Mg2CdPAs (P3m1), +2.4% biaxial strain in the (0001) plane by PBE0@PBE → theoretical band gap 1.3 eV
NiAs<sub>2</sub> (C2/c) by TPSS → theoretical E<sub>g</sub>^dir 0.539 eV [observed: NiAs2 (β, rammelsbergite, marcasite type, Pnnm): band gap 0.05 eV (ceramic, approximate thermal gap from 400-500 K data, sintered sample, resistivity versus temperature)]
Hg<sub>3</sub>ZnSe<sub>2</sub>TeS (Pm), -2% biaxial strain in the (001) plane by Stillinger-Weber (force field) → mean atomic volume 27 A^3/atom
PbSi<sub>4</sub>Ge<sub>5</sub> (Cm) by revPBE (remark: doubtful) → density of states within about 0.2 eV of the Fermi energy 0.056 states/eV per atom
SnPtS<sub>2</sub>Se<sub>2</sub>, two-dimensional crystal by DFT-PBEsol (remark: doubtful) → ionization potential 5.4 eV
NaAsTe<sub>2</sub> (P4/mbm) by DFT-r2SCAN → mean atomic volume 29 A^3/atom
MnFeCo<sub>2</sub>Pt<sub>2</sub>Ni<sub>2</sub> (P4/mmm), +1.2% biaxial strain in the (001) plane by PET-OMat-S (machine-learned potential) → energy relative to the unstrained structure 1.483 meV atom⁻¹, mean in-plane normal stress in the tension-positive convention 1.498 GPa
chalcopyrite CuGaSe<sub>2</sub>, -0.5% uniaxial strain along [110] by MACE-MPA-0 (machine-learned potential) → lowest q = 0 optical phonon frequency ν<sub>opt</sub> (minus sign if imaginary) 64.36 1/cm
Sn4Se3Te (R-3m) by DFT-PBEsol → ΔE<sub>f</sub> -0.4 eV/atom
TiTaRuCo<sub>5</sub> (Pmm2), -1% biaxial strain in the (100) plane by DFT-r2SCAN → lattice constant a 3.587 Å, lattice parameter b 3.666 Å, cell parameter along the c axis 7.179 Å, density ρ 10.98 g/cm³, mean distance to the closest neighbouring atom 2.508 Å, shortest Ti–neighbor distance in the first coordination shell 2.477 Å
ordered In<sub>0.25</sub>Ga<sub>0.75</sub>N (Pmn2<sub>1</sub>) by HSE06@PBE → theoretical band gap 2.2 eV [observed: In0.25Ga0.75N (alloy, wurtzite, P63mc): band gap 2.71 eV (film, spectroscopic ellipsometry)]
cubic SbRb<sub>3</sub> by PBE+D3(BJ) → mean atomic volume 42 A^3/atom
AlBNP (Amm2) by r2SCAN+rVV10 → mean atomic volume 15 A^3/atom
GaAl3P2Sb2 (P-4m2), +2% biaxial strain in the (001) plane by r2SCAN+D3(BJ) → orientationally averaged effective hole mass (harmonic average) 0.241 mₑ, energy relative to the unstrained structure 6.542 meV atom⁻¹, mean in-plane normal stress in the tension-positive convention 2.113 GPa
paraguanajuatite (Bi<sub>2</sub>Se<sub>3</sub>) by LDA (VWN) (remark: doubtful: the gap is so narrow that the bands may be crossed or inverted) → theoretical band gap 0.0 eV [observed: band gap 0.27 eV (tetradymite, 298 K)]
CeLaCo<sub>2</sub>Si<sub>2</sub> (P4mm), +0.5% biaxial strain in the (001) plane by PET-OMat-S (machine-learned potential) → energy relative to the unstrained structure 0.531 meV atom⁻¹, mean in-plane normal stress in the tension-positive convention 0.862 GPa